When Si₄Ge₃Sn (#6) (+0.75% (100) biaxial strain) is calculated with DFT (PBE), the lattice constant a is 6.616 Å, the lattice constant b is 4.044 Å, the lattice constant c is 7.035 Å, the density is 3.960 g/cm³, the mean distance to the nearest neighbour is 2.443 Å and the shortest distance from Sn to its first shell of neighbours is 2.593 Å.
When BaCaTi2O6 (P4/mmm) is calculated with MACE-MPA-0 (machine-learned potential), the formation energy is -3.2 eV per atom.
We ran PET-OMAD-S (machine-learned potential) on Zn₃Rh₃Hf₂ (#99) (+0.5% (001) biaxial strain) and found that its energy relative to the unstrained cell is 0.475 meV/atom and its mean in-plane stress, positive in tension is 0.993 GPa.
When PtTiZr₂Si₄ (#6) is calculated with LAK (remark: doubtful: the average over energy may be far from the value at the Fermi level itself, and can even change the other way), the density of states within about 0.2 eV of the Fermi level is 0.396 states/eV per atom.
When Ti₂RuBa₃O₉ (#123) is calculated with LAK (remark: doubtful), the density of states within about 0.4 eV of the Fermi level is 0.097 states/eV per atom and the largest spin moment on one atom is 1.385 μB.
We ran PBE+D3(BJ) on WMoS2Se2 (P-6m2) and found that its formation energy is -0.8 eV per atom.
When cubic mercury(II) fluoride (at 10 GPa) is calculated with DFT (PBE), the computed smallest direct gap is 0.921 eV.
When Mo6SnS8 (R-3) (+1.6% biaxial strain in the (10-10) plane) is calculated with SevenNet-0 (machine-learned potential), the volume is 19 Å³ per atom. In experiments on unstrained Mo6SnS8 (R-3), the volume is 18.43 Å³/atom (diffraction).
We ran DFT (PBE) on InGa3O6 (Cm) (-3% uniaxial strain along [100], other dimensions held) and found that its electron effective mass is 0.21 electron masses.
We ran MACE-MPA-0 (machine-learned potential) on ZrHfSr₂O₆ (#25) (remark: without LO-TO splitting) and found that its highest zone-center phonon is 780 cm⁻¹.
When ErCoB4 (Pbam) is calculated with DFT (PBE), the volume is 9 Å³ per atom.
When MoHfLi₂O₆ (#5) (-2.4% (010) biaxial strain) is calculated with DFT (PBE), the computed smallest direct gap is 2.638 eV.
We ran RPBE on B2 RuNb (#221) and found that its formation energy is -0.2 eV per atom.
When Hf3CN2 (P-3m1) is calculated with MS2, the computed band gap is 0.0 eV.
When alpha-PbO2-type silicon dioxide is calculated with r²SCAN0, the computed band gap is 8.7 eV. Experiment gives SiO2 (amorphous) a band gap of 8.8 eV (photoconductivity threshold taken as the gap).
We ran DFT (r2SCAN) on Co₇Hf₄Ge₆ (#229) (-1.2% (110) biaxial strain) (remark: doubtful: the average over energy may be far from the value at the Fermi level itself, and can even change the other way) and found that its density of states within about 0.4 eV of the Fermi level is 0.383 states/eV per atom.
When an atomically thin sheet of Bi₂Se₂Te (strained +2% along both in-plane axes) is calculated with DFT-LDA, the ionization energy is 6.2 eV.
When ThCo2 (Fd-3m) is calculated with DFT (PBEsol), the formation energy is -0.2 eV per atom.
When titanium monosilicide (#225) is calculated with DFT-LDA, the volume is 16 Å³ per atom.
When Al₆GaP₇ (#8) (-1% (010) biaxial strain) is calculated with DFT (PBEsol), the volume is 20 Å³ per atom.
When diamond cubic Si (Fd-3m) is calculated with PBEsol0, the computed band gap is 1.8 eV. As measured, it has a band gap of 1.11 eV (diamond, 298 K).
When Li₂CuF₃ (#71) (at 4.5 GPa) is calculated with r²SCAN+D3(BJ), the hole mass (harmonic mean over directions) is 2.567 m_e.
When Hf9WFe3P (P63/mmc) is calculated with DFT (PBE), the volume is 18 Å³ per atom.
We ran DFT (PBE) on Sr2Ni2Si3 (Cmcm) and found that its lattice constant a is 4.473 Å, its lattice constant b is 17.65 Å and its lattice constant c is 6.762 Å.
We ran rigid-ion Morse (force field) on Ti₂ZrSr₃O₉ (#65) (-2.25% (001) biaxial strain) and found that its volume is 12 Å³ per atom.
When aluminum oxide (#43) is calculated with DFT (PBE), the volume is 9 Å³ per atom. In the lab, Al2O3 (R-3c) shows a volume of 8.48 Å³/atom (diffraction).
We ran PET-OMat-S (machine-learned potential) on HFeS₂ (#63) and found that its formation energy is -0.2 eV per atom.
When Ge₃Si (#12) (-1% (001) biaxial strain) is calculated with GFN1-xTB (tight binding), the lowest optical phonon at the zone centre (negative if imaginary) is 48.80 cm⁻¹.
When InGaAl2O6 (Cm) (+4.5% biaxial strain in the (100) plane) is calculated with MACE-MPA-0 (machine-learned potential), the volume is 12 Å³ per atom.
We ran PET-OMAD-S+D3(BJ) (machine-learned potential) on ZrSn3S8 (R-3m) (+3% biaxial strain in the (0001) plane) and found that its volume is 23 Å³ per atom.
When a sheet of SnSe is calculated with DFT-LDA (remark: doubtful: the k-points may have missed a band edge, or a crossing of bands), the electron affinity is 3.6 eV.
When PbMgSe₂ (#160) is calculated with RPBE+U, the volume is 34 Å³ per atom.